Calculated properties

- B2 WMo [No. 221]: DFT-PBE ΔH_f -0.01 eV/atom
- Bi4O3Se3 [C2]: PBE+D3(BJ) ΔH_f -0.68 eV/atom
- Li2Ag4Se3 [P-3m1]: MACE-MPA-0 (machine-learned potential) (remark: doubtful: it includes the strain energy of another functional's geometry) ΔH_f -0.28 eV/atom
- tetragonal scandium orthoaluminate [No. 127]: DFT-PBEsol ΔH_f -3.32 eV/atom
- tetragonal Fe2Co3Ag3 intermetallic [No. 99]: PET-OMat-S (machine-learned potential) ΔH_f 0.23 eV/atom
- monoclinic Ta3Nb2P5 (tantalum niobium phosphide) [No. 8]: DFT (LDA) (remark: doubtful: it includes the strain energy of another functional's geometry) ΔH_f -1.07 eV/atom
- ZrVSiGe [Pmm2]: DFT-PBEsol (remark: doubtful: it includes the strain energy of another functional's geometry) ΔH_f -0.44 eV/atom
- tetragonal Ba1 I2 Li4 Se2 [No. 123]: DFT-PBEsol ΔH_f -1.37 eV/atom
- monoclinic LiFeS2 (lithium iron sulfide) [No. 12]: DFT-PBE (remark: doubtful: it includes the strain energy of another functional's geometry) ΔH_f -0.75 eV/atom
- rhombohedral B1 Bi2 In1 [No. 160]: PET-OMat-S (machine-learned potential) ΔH_f 0.55 eV/atom
- ZnSnO3 [R32]: DFT-PBEsol ΔH_f -1.59 eV/atom
- lithium strontium hexafluoroaluminate (LiSAF): DFT-PBE ΔH_f -3.59 eV/atom
- tetragonal HfAl intermetallic [No. 123]: DFT-PBE ΔH_f -0.35 eV/atom; vs measured: HfAl (Cmcm): formation enthalpy = -79.79 kJ/mol (direct synthesis calorimetry)
- triclinic SnBiVO5 (tin bismuth vanadium oxide) [No. 2]: PBE+U ΔH_f -2.01 eV/atom
- hexagonal Gd2NiP2 (gadolinium nickel phosphide) [No. 194]: PBE+U ΔH_f -1.33 eV/atom
- rhombohedral Ge2 Pb2 Sn1 [No. 160]: DFT-PBE ΔH_f 0.22 eV/atom
- monoclinic Sr2ZrHfO6 (strontium zirconium hafnium oxide) [No. 8]: SevenNet-l3i5 (machine-learned potential) (remark: doubtful) ΔH_f -3.28 eV/atom
- trigonal S1 Se3 W2 [No. 156]: DFT (LDA) (remark: doubtful: it includes the strain energy of another functional's geometry) ΔH_f -0.71 eV/atom
- monoclinic PtAgAu2 intermetallic [No. 10]: rSCAN (remark: doubtful: it includes the strain energy of another functional's geometry) ΔH_f -0.01 eV/atom
- orthorhombic lithium scandium oxide [No. 62]: SevenNet-0 (machine-learned potential) ΔH_f -2.98 eV/atom
- cubic TiVC2 (titanium vanadium carbide) [No. 227]: DFT-PBE ΔH_f -0.68 eV/atom
- tetragonal Ba2TiNbO6 (barium titanium niobium oxide) [No. 123]: SevenNet-l3i5 (machine-learned potential) ΔH_f -2.93 eV/atom
- trigonal Pb2 Se2 Sn1 Te1 [No. 164]: SevenNet-l3i5 (machine-learned potential) ΔH_f -0.47 eV/atom
- cubic platinum monosilicide [No. 221]: DFT-PBE (remark: doubtful: it includes the strain energy of another functional's geometry) ΔH_f -0.19 eV/atom; vs measured: PtSi (Pnma): formation enthalpy = -120 kJ/mol (298.15 K)
- monoclinic Ta3NbC2 (tantalum niobium carbide) [No. 10]: MACE-MPA-0 (machine-learned potential) ΔH_f -0.61 eV/atom
- cubic VNiSi (vanadium nickel silicide) [No. 216]: DFT (r2SCAN) (remark: doubtful: it includes the strain energy of another functional's geometry) ΔH_f -0.37 eV/atom
- tetragonal As1 Ga2 In1 Sb2 [No. 119]: DFT (LDA) ΔH_f -0.12 eV/atom
- MnI2 [P4/mmm]: PBE+D3(BJ) (remark: not the ground state) ΔH_f -0.29 eV/atom; vs measured: MnI2 (P-3m1): formation enthalpy = -59 kcal/mol (298 K)
- triclinic TaNb3P4 (tantalum niobium phosphide) [No. 1], P1-ordered, unlike-pair fraction 44%: MACE-MPA-0 (machine-learned potential) ΔH_f -0.95 eV/atom
- orthorhombic SrYCoO4 (strontium yttrium cobalt oxide) [No. 65], Amm2-ordered, unlike-pair fraction 67%: DFT-PBEsol ΔH_f -2.49 eV/atom
- trigonal Cd3 Mg3 S1 Se5 [No. 156]: MACE-MPA-0+D3(BJ) (machine-learned potential) ΔH_f -0.93 eV/atom
- tetragonal Br1 H5 Pb2 Rb2 [No. 123]: PET-MAD-S 1.6 (machine-learned potential) ΔH_f -0.21 eV/atom